Computed values

Ra2LuSbO6 in Fm-3m, Ba substituting for Ra, 12.5% Ba
functional: HSE06
lattice constant a: 8.433 Å
mean distance from the doped site to its 12 nearest neighbours: 2.967 Å
change in volume per atom: -0.375 %

Ni₁₂P₅ in P1̄
functional: PBEsol
lattice constant a: 5.006 Å
lattice constant b: 6.520 Å
lattice constant c: 6.520 Å

LaAg2Al3 in P6/mmm, Hf substituting for La, 1 in 9
functional: r2SCAN
lattice constant a: 5.567 Å
lattice constant c: 4.392 Å
mean distance from the doped site to its 18 nearest neighbours: 3.417 Å
change in volume per atom: -0.981 %

PdRh₂Ru in P4/mmm, Co dopant on a Ru site, substitution level 1/8
functional: r2SCAN
lattice constant a: 2.692 Å
lattice constant c: 7.673 Å
mean distance from the doped site to its 12 nearest neighbours: 2.642 Å
change in volume per atom: -0.395 %

B5N2P2As in I-4m2, Se substituting for P, 25% Se
functional: r2SCAN
lattice constant a: 3.035 Å
lattice constant c: 21.37 Å
mean distance from the doped site to its 4 nearest neighbours: 2.035 Å
change in volume per atom: 2.134 %

V₃TiO₆ in R3m, Co dopant on a vanadium site (site 1 of 3), substitution level 1/9
functional: r2SCAN
lattice constant a: 6.064 Å
lattice constant c: 18.05 Å
mean distance from the doped site to its 3 nearest neighbours: 1.790 Å
change in volume per atom: 0.028 %

Fe₃B₄ in Immm
functional: r2SCAN
lattice constant a: 2.902 Å
lattice constant b: 2.929 Å
lattice constant c: 12.75 Å

Zn₃NiZr₄ in P4/mmm, Hg dopant on a Zn site (site 2 of 2), substitution level 1/12
functional: r2SCAN
lattice constant a: 3.286 Å
lattice constant c: 13.38 Å
mean distance from the doped site to its 8 nearest neighbours: 2.948 Å
change in volume per atom: 1.291 %

Zr₄O in Pm3̄m
functional: r2SCAN
lattice constant a: 4.553 Å

Cu₃Mn₄CeO₁₂ in Im3̄, Fe dopant on a Cu site, substitution level 1/6
functional: PBEsol
lattice constant a: 7.219 Å
mean distance from the doped site to its 4 nearest neighbours: 1.890 Å
change in volume per atom: 0.371 %

Cd4Zn4S3Se5 in P3m1, Cl substituting for Se (site 2 of 5), 1 in 15
functional: r2SCAN
lattice constant a: 4.085 Å
lattice constant c: 27.27 Å
mean distance from the doped site to its 4 nearest neighbours: 2.749 Å
change in volume per atom: 0.732 %

CoIr₂Mo in Cmcm
functional: r2SCAN
lattice constant a: 5.402 Å
lattice constant b: 9.295 Å
lattice constant c: 4.277 Å

SnRuVTi in F4̄3m
functional: PBEsol
lattice constant a: 6.288 Å

cubic ZnSe, Ir dopant on a Zn site, substitution level 1/16
functional: r2SCAN
lattice constant a: 5.670 Å
mean distance from the doped site to its 4 nearest neighbours: 2.478 Å
change in volume per atom: 0.240 %

θ-Al₂O₃, As dopant on an O site (site 1 of 3), substitution level 1/36
functional: HSE06
lattice constant a: 11.83 Å
lattice constant b: 2.920 Å
lattice constant c: 5.745 Å
mean distance from the doped site to its 3 nearest neighbours: 2.368 Å
change in volume per atom: 2.847 %

TaLaBa₂O₆ in R3̄, Co dopant on a Ta site, substitution level 1/4
functional: r2SCAN
lattice constant a: 6.088 Å
lattice constant c: 14.78 Å
mean distance from the doped site to its 6 nearest neighbours: 1.890 Å
change in volume per atom: -2.370 %

Ga₃NiCo₂ in P4/mmm
functional: r2SCAN
lattice constant a: 2.775 Å
lattice constant c: 9.090 Å
density: 9.152 g/cm³
mean distance to the nearest neighbour: 2.472 Å
shortest distance between two atoms: 2.463 Å

Ag2CuInS4 in I-4
functional: r2SCAN
lattice constant a: 5.687 Å
lattice constant c: 10.88 Å
density: 4.929 g/cm³
mean distance to the nearest neighbour: 2.343 Å
shortest distance between two atoms: 2.254 Å

Ti₂Ga₂O₇ in P2₁/c
functional: PBEsol
lattice constant a: 5.201 Å
lattice constant b: 9.784 Å
lattice constant c: 5.438 Å

Ag₂ThBa₂Se₅ in C2/m, Sr dopant on a Ba site, substitution level 1/6
functional: r2SCAN
lattice constant a: 14.42 Å
lattice constant b: 4.390 Å
lattice constant c: 10.35 Å
mean distance from the doped site to its 7 nearest neighbours: 3.324 Å
change in volume per atom: -1.001 %

CaCl2-type PtO₂
functional: r2SCAN
lattice constant a: 4.511 Å
lattice constant b: 4.530 Å
lattice constant c: 3.147 Å
expt.: a = 4.484, b = 4.539, c = 3.136 Å (experimental value quoted from Range et al. 1987, on the paper's own axes)

Ca2TaPt3Si4 in C222, Au substituting for Pt (4-fold site), 1 in 9
functional: r2SCAN
lattice constant a: 5.840 Å
lattice constant b: 5.850 Å
lattice constant c: 10.54 Å
mean distance from the doped site to its 4 nearest neighbours: 2.628 Å
change in volume per atom: 0.664 %

rock-salt NpN, Ti dopant on a Np site, substitution level 1/16
functional: PBEsol
lattice constant a: 4.758 Å
mean distance from the doped site to its 6 nearest neighbours: 2.245 Å
change in volume per atom: -2.243 %

ordered ZnS₀.₂₅Se₀.₂₅Te₀.₅ in I4̄
functional: r2SCAN
lattice constant a: 5.819 Å
lattice constant c: 11.62 Å

Cu2SiS3 in Cmc21
functional: HSE06
lattice constant a: 11.00 Å
lattice constant b: 6.418 Å
lattice constant c: 6.052 Å
density: 3.907 g/cm³
mean distance to the nearest neighbour: 2.171 Å
mean distance from S to its 4 nearest neighbours: 2.266 Å
expt.: a = 3.684, c = 6.004 Å (high-temperature form, 298 K, on the paper's own axes), density 3.81 g/cm³ (high-temperature form)

Mg₅Si₃ in Fmmm
functional: r2SCAN
lattice constant a: 9.527 Å
lattice constant b: 9.547 Å
lattice constant c: 13.59 Å

AuAg₃S₂ in C2/c
functional: r2SCAN
lattice constant a: 8.938 Å
lattice constant b: 12.80 Å
lattice constant c: 4.943 Å

AlGaNiRu in Pmmm
functional: r2SCAN
lattice constant a: 3.029 Å
lattice constant b: 4.070 Å
lattice constant c: 4.092 Å

CuRu₄Nb₃ in I4/mmm
functional: r2SCAN
lattice constant a: 4.423 Å
lattice constant c: 12.29 Å

ordered PtS₀.₈SeTe₀.₂ in P3m1, Al dopant on a Pt site (site 3 of 5), substitution level 1/15
functional: r2SCAN+D3(BJ)
lattice constant a: 3.679 Å
lattice constant c: 25.83 Å
mean distance from the doped site to its 6 nearest neighbours: 2.528 Å
change in volume per atom: -1.066 %

Au₂RhSc in I4/mmm
functional: r2SCAN
lattice constant a: 3.921 Å
lattice constant c: 8.656 Å

ZnGaInO₄ in R3m, Be dopant on a Zn site, substitution level 1/7
functional: r2SCAN
lattice constant a: 3.297 Å
lattice constant c: 25.48 Å
mean distance from the doped site to its 4 nearest neighbours: 1.724 Å
change in volume per atom: -1.869 %